compound; symmetry; case; method; remark; result; measured
Cs₂AgSbCl₆ double perovskite; -; (111) in-plane biaxial strain of +1.2%; WC; -; "orientationally averaged effective hole mass (harmonic average) 0.354 m0; energy difference ΔE with respect to the unstrained lattice 1.017 meV atom⁻¹; mean in-plane normal stress in the tension-positive convention 0.449 GPa"; -
orthorhombic HfFeSi; Pnma; -; DFT (LDA); -; ΔH_f -0.89 eV per atom; -
monoclinic NbAsP; Cm; -; DFT-PBEsol; -; "ρ 6.609 g/cm^3; mean distance to the closest neighbouring atom 2.510 Å; cell length a 9.091 Å; lattice parameter b 3.300 Å; cell parameter along the c axis 7.639 Å; lattice angle β of the conventional cell 119.3 °"; -
marcasite-type CuSe₂; -; -; DFT (LDA); -; calculated band gap 0.00 eV; CuSe2 (phase not stated): band gap 0 eV (a metal, no gap)
trigonal Ru₂RhNi; P3m1; -; DFT-PBEsol; without LO-TO splitting; ω_max(Γ) 281 cm^-1; -
tetragonal OsSe₂; P4₂/mnm; -; PW91; -; ΔH_f 0.01 eV per atom; OsSe2 (Pa-3): formation enthalpy -28.7 kcal/mol (298 K)
zincblende ZnTe; -; -; WC; -; m_e* 0.08 m0; electron mass 0.122 m_e (cubic)
GaAlO3; R3m; -; PBEsol on HSE06 bands + spin-orbit coupling; -; "orientation-averaged electron mobility at 300 K 95.53 cm² V⁻¹ s⁻¹; ab-plane electron mobility μ_e at T = 300 K 108.8 cm² V⁻¹ s⁻¹; electron mobility parallel to c at 300 K 69.03 cm² V⁻¹ s⁻¹; mean μ_e in the strained plane at 300 K 108.8 cm² V⁻¹ s⁻¹; μ_e at 300 K (⊥ strained plane) 69.03 cm² V⁻¹ s⁻¹"; -
rhombohedral Ca₂PI; R3̄m; under 8 GPa; DFT-PBEsol; -; volume strain ε_V -14.48 %; -
NaTl-type LiGa; -; -; DFT-r2SCAN; doubtful; "DOS near E_F (about ±0.2 eV) 0.079 states/eV per atom; polarization-averaged intraband plasma energy 2.008 eV"; -
NaCl-type KBr; -; -; DFT-PBEsol; -; "ν (Hill average) 0.276; v_L (polycrystal) 3.066 km s⁻¹; transverse wave speed c_T in a polycrystalline solid 1.705 km s⁻¹; Debye temperature Θ_D from the average sound velocity 172.5 K"; Poisson's ratio 0.3 (rocksalt), longitudinal speed of sound 3.032 km/s (NaCl structure, polycrystal, derived from elastic constants and density, VRH average), transverse speed of sound 1.695 km/s (isotropic speed), Debye temperature 170 K (NaCl type, from elastic constants)
tetragonal WP; I4₁md; -; PET-OMAD-S (machine-learned potential); -; "Hill-averaged shear modulus G_H 97.81 GPa; Young's modulus (Voigt–Reuss–Hill average) 259.2 GPa; elastic modulus C11 367.3 GPa; elastic modulus C12 222.8 GPa; elastic modulus C13 187.6 GPa; elastic modulus C33 310.9 GPa"; -
B11 TiCu; -; -; DFT-PBE; -; "DOS near E_F (about ±0.2 eV) 0.619 states/eV per atom; average electron speed at the Fermi level 3.677 10⁵ m/s"; -
cubic Ba₄Se₃O; Pm3̄m; -; SCAN; -; orientationally averaged effective hole mass (harmonic average) 1.260 m0; -
chalcopyrite LiInTe₂; -; -; PET-OMAD-S (machine-learned potential); -; ΔH_f -0.58 eV per atom; -
fluorite-type AuAl₂; -; (001) in-plane biaxial strain of +1%; DFT-PBEsol; -; "DOS near E_F (about ±0.2 eV) 0.304 states/eV per atom; average electron speed at the Fermi level 10.75 10⁵ m/s; polarization-averaged intraband plasma energy 7.611 eV; intraband plasma frequency ω_p (E ∥ ab) 7.685 eV; Drude plasma frequency for light polarized along c 7.460 eV; ρ × λ (directional average) 10.12 10⁻¹⁶ Ω m²"; -